Calculated properties

Crystal & Space group & Case & Functional & Remark & Result & expt. \\
\hline
cinnabar (HgS) & P3_221, trigonal & under biaxial strain of -3% in the (10-10) plane & rev-vdW-DF2 & - & cell volume per atom 23.8 Å³/atom & unstrained HgS (P3221): volume = 23.55 Å³/atom (diffraction) \\
VRu2Hg & Fm-3m & at 10 GPa & LDA & - & DOS near EF (about ±0.2 eV) 1.051 states/eV per atom; average Fermi velocity 2.749 10⁵ m/s & - \\
Zr2VC & P-6m2, hexagonal & lattice fixed to that of Zr2TiC & BEEF-vdW & - & DOS near EF (about ±0.2 eV) 1.223 states/eV per atom & - \\
Nb2Pd & P4/nmm, tetragonal & - & vdW-DF-cx & - & E_form -0.23 eV atom⁻¹ & - \\
VPt2Ag & P4/mmm, tetragonal & - & PBEsol & - & C13 159.4 GPa; C33 290.2 GPa; C44 89.79 GPa; Hill-averaged Poisson ratio 0.322; longitudinal sound velocity vl (polycrystalline) 4.609 km s⁻¹; transverse wave speed cT in a polycrystalline solid 2.362 km s⁻¹ & - \\
HfZrTi2Ta4Ge4 & Amm2, orthorhombic & - & PBEsol & - & DOS near EF (about ±0.4 eV) 0.556 states/eV per atom & - \\
CsRbGeF4Br2 & I-4m2, tetragonal & - & LDA & - & electron band mass 0.55 mₑ & - \\
MgCo3Mn6O16 & P3m1, trigonal & - & PBEsol & not the ground state; doubtful & cell volume per atom 9.9 Å³/atom & - \\
Cd3Zn4Se7 & R3m, rhombohedral & under biaxial strain of +2% in the (0001) plane & HSE06 & - & lowest optical phonon frequency at Γ (imaginary shown as negative) 23.15 1/cm & - \\
Cs2TeO4 & I-42m, tetragonal & - & SevenNet-0+D3(BJ) (machine-learned potential) & without LO-TO splitting & highest-frequency Γ mode without LO–TO splitting 753 1/cm & - \\
LaGaSe2 & Pmc21 & - & PBEsol & - & incompressibility 66 GPa & - \\
La2AlCd & P4/mmm, tetragonal & - & HISS & - & C13 42.15 GPa; C33 73.04 GPa; C44 45.92 GPa; Hill-averaged Poisson ratio 0.254; longitudinal sound velocity vl (polycrystalline) 3.880 km s⁻¹; transverse wave speed cT in a polycrystalline solid 2.229 km s⁻¹ & - \\
CsMgAgTe2 & I-4m2 & - & PBEsol & - & cell volume per atom 32.1 Å³/atom & - \\
Mg7Sn & P-6m2, hexagonal & - & BEEF-vdW & - & E_form -0.03 eV atom⁻¹ & - \\
4H-Ag & P63/mmc & -1% biaxial strain in the (0001) plane & optB88-vdW & - & lowest optical phonon frequency at Γ (imaginary shown as negative) 36.71 1/cm & - \\
MgInAlO4 & R3m, rhombohedral & - & r2SCAN+rVV10 & - & electron band mass 0.33 mₑ & - \\
elpasolite Cs2NaLuF6 & - & - & HSE06 & - & calculated minimum direct band gap 9.026 eV & - \\
MgCd4S2Te3 & R3m, rhombohedral & - & EV93 & - & hole eff. mass (directional harmonic avg.) 0.352 mₑ & - \\
TiNb2Fe2Pd & I4mm, tetragonal & - & PBEsol & - & incompressibility 214 GPa & - \\
MgCdTe2 & Pmn2_1, orthorhombic & - & r2SCAN & - & mean clamped-ion dielectric constant 5.992; polarization-averaged long-wavelength refractive index 2.448 & - \\
K2BeO2 & I4/mmm, tetragonal & - & PBEsol & - & polarization-averaged long-wavelength refractive index 1.618; birefringence (ne − no) 0.027 & - \\
BaLaZn3In & P3m1 & - & PBEsol & - & lowest optical phonon frequency at Γ (imaginary shown as negative) 44.15 1/cm & - \\
RbCdClBr2 & P2_1/m, monoclinic & under biaxial strain of +1.5% in the (001) plane & HISS & - & calculated minimum direct band gap 4.864 eV & - \\
CaTiPt2Sn & I-4m2, tetragonal & - & vdW-DF3-opt2 & - & cell volume per atom 20.5 Å³/atom & - \\
In & I4/mmm & -1% uniaxial strain along [001] & PBEsol & - & in-plane ρ0 × λ (⊥ c) 7.048 10⁻¹⁶ Ω m²; (ρλ)_c 6.595 10⁻¹⁶ Ω m² & - \\
ZrNi3Si2 & P6/mmm & - & r2SCAN & doubtful & Voigt–Reuss–Hill shear modulus 119.5 GPa; E_Hill 298.0 GPa; C11 341.0 GPa; C12 100.6 GPa; C13 116.3 GPa; C33 430.8 GPa & - \\
Sn4PbS2Se3 & Imm2, orthorhombic & pressure: 3 GPa & r2SCAN & - & unit-cell parameter a 4.150 Å; lattice constant b 5.874 Å; c lattice constant 20.75 Å; crystallographic density Dx 6.455 g/cm3; average nearest-neighbour interatomic distance 2.903 Å; minimum first-shell distance around Pb 2.929 Å & - \\
Ga6P3SbAs2 & Cm, monoclinic & - & GFN1-xTB (tight binding) & - & cell volume per atom 23.9 Å³/atom & - \\
TaNbSi2As2 & P4mm, tetragonal & - & HSE06 & - & cell volume per atom 15.9 Å³/atom & - \\
Ru4PtAl5 & P4/mmm, tetragonal & - & optB88-vdW & - & E_form -0.76 eV atom⁻¹ & - \\
ZnBr3 & C2, monoclinic & - & r2SCAN & - & hole eff. mass (directional harmonic avg.) 2.013 mₑ; Voigt–Reuss–Hill shear modulus 4.74 GPa; E_Hill 11.46 GPa; Hill-averaged Poisson ratio 0.209; longitudinal sound velocity vl (polycrystalline) 1.837 km s⁻¹ & - \\
Ag2NiSn & P4/mmm, tetragonal & - & MACE-MPA-0 (machine-learned potential) & without LO-TO splitting & highest-frequency Γ mode without LO–TO splitting 160 1/cm & - \\